compound & space group & system & method & remark & ionization potential (IP) [eV] & expt. \\
\hline
NaErTi2O6 & Pmn2_1 & (010) face & r2SCAN meta-GGA & 4f levels left out & 6.94 & - \\
Ca2GeO4 & P-3m1 & (11-20) face & r2SCAN meta-GGA & - & 4.20 & - \\
Li2Er2B2TeO10 & P2_1/c & (100) face & r2SCAN meta-GGA & 4f levels left out & 6.48 & - \\
In2BiP & I-42d & (110) face & r²SCAN+rVV10 & - & 4.79 & - \\
paraelectric LiTaO3 & - & (01-18) face & r2SCAN meta-GGA & - & 6.73 & - \\
Sr2PCl & R-3m & (0001) face & r²SCAN+rVV10 & - & 4.13 & - \\
CsAgThS3 & Cmcm & (010) face & r²SCAN+rVV10 & - & 3.29 & - \\
K3Tl3Bi2 & Cmcm & (011) surface & r2SCAN meta-GGA & - & 3.51 & - \\
Ruddlesden-Popper Sr2TiO4 & I4/mmm & (001) surface & r²SCAN+rVV10 & - & 4.24 & - \\
Sb2TeSe2 & C2/m & (100) face & r²SCAN+rVV10 & - & 5.11 & - \\
Al2SnTe & I-42d & (110) face & r²SCAN+rVV10 & - & 4.85 & - \\
BiMg2O4 & Fd-3m & (311) face & r2SCAN meta-GGA & - & 4.74 & - \\
Sn2SeS & P2_1/m & (100) face & r2SCAN meta-GGA & - & 4.49 & - \\
Pb3SnO8 & P3221 & (10-10) surface & r2SCAN meta-GGA & - & 7.46 & - \\
KLaTe2 & R-3m & (10-14) face & r²SCAN+rVV10 & - & 4.87 & - \\
Tl3AlCl6 & Cmc2_1 & (110) face & r²SCAN+rVV10 & - & 6.23 & - \\
hexagonal HoInO3 & - & (11-20) face & r²SCAN+rVV10 & 4f levels left out & 6.04 & - \\
SrNdGaO4 & I4mm & (110) face & r²SCAN+rVV10 & 4f levels left out & 6.08 & - \\
8H-ZnS & P63mc & (11-20) surface & r2SCAN meta-GGA & - & 6.36 & ZnS (phase not stated): ionisation energy 7.5 eV (photothreshold) \\
Sr2MgGe2O7 & P-42_1m & (101) face & r2SCAN meta-GGA & - & 5.64 & - \\
Ge2TeS & P2_1/m & (100) face & r2SCAN meta-GGA & - & 4.69 & - \\
Li3LaAs2 & P-3m1 & (0001) face & r²SCAN+rVV10 & - & 3.34 & - \\
wurtzite ZnO & P63mc & (10-10) surface & r2SCAN meta-GGA & - & 5.87 & ionisation energy 7.82 eV ((10-10) face) \\
PbGeO3 & R-3 & (10-11) surface & r2SCAN meta-GGA & - & 6.03 & - \\
Al2SbAs & I-42d & (110) face & r2SCAN meta-GGA & - & 5.33 & - \\
AgHg2AlSe4 & I-42m & (001) surface & r2SCAN meta-GGA & - & 5.59 & - \\
Sn2Te3 & Pnma & (001) face & r2SCAN meta-GGA & - & 5.08 & - \\
cubic spinel CdCr2O4 & - & (100) face & r²SCAN+U & - & 4.25 & - \\
KU2P3O14 & Pbcn & (011) surface & r2SCAN meta-GGA & - & 7.26 & - \\
Ba3Si2As4 & C2/c & (001) surface & r2SCAN meta-GGA & - & 3.88 & - \\
K2SnTe2 & Cmc21 & (010) surface & r²SCAN+rVV10 & - & 3.96 & - \\
CaTi4O9 & P4/n & (001) surface & r²SCAN+rVV10 & - & 6.51 & - \\